DFT results

Q: What does r2SCAN give for NiAg2F6 (P4_2/mnm, no. 136)?
A: The volume per atom is 13.3 A^3/atom.

Q: What does r2SCAN give for InGeCl3 (R3c)?
A: The bulk modulus B is 6 GPa.

Q: What does Boltzmann equation in r2SCAN+rVV10 give for PbSnS2 (P21/m) (temperature: 300)?
A: The κl,avg (300 K, phonon BTE, r2SCAN) is 1.78 W/(m·K), the smallest eigenvalue of the κL tensor at room temperature (r2SCAN-BTE) is 0.88 W/(m·K), the r2SCAN Boltzmann-transport lattice thermal conductivity anisotropy (highest/lowest direction) at room temperature is 3.11, the mean relative phonon linewidth at room temperature (BTE, r2SCAN) is 3.45 % and the fraction of the phonon thermal conductivity carried by interband tunneling at room temperature (r2SCAN BTE) is 7.98 %.
Measurements on PbSnS2 (alloy, Pnma) find a thermal conductivity of 0.4 W/(m K) (95% dense, 295 K, laser flash).

Task: estimate the r2SCAN+rVV10 result for Ti5C4N (R-3m, no. 166).
Answer: ΔEf -1.24 eV/atom

Q: What does r2SCAN+DMFT at 600 K with a fixed double counting give for Ni13Fe3 (Im-3m, no. 229) (remark: sensitive to the assumed scattering)?
A: The S²σ (paramagnetic, DMFT, T = 600 K) is 14.2 μW/(cm K²).

Q: What does r2SCAN give for the AlZr2N MAX phase (10-10) surface?
A: The work function is 3.65 eV.

Task: estimate the PBEsol result for Rh12Sr2Si7 (P-6, no. 174) (compare: mixture).
Answer: GGA-PBEsol atomic volume 14.82 A^3/atom and energy of formation ΔEf (GGA-PBEsol) -0.865 eV/atom

Task: estimate the G₀W₀@r2SCAN result for 4H-zinc sulfide (gap: G0W0, wavelength: 589, thickness: 500).
Answer: one-shot GW gap Eg to which the spectrum is adjusted 3.71 eV
Experimentally, it has a band gap of 3.85 eV (4H).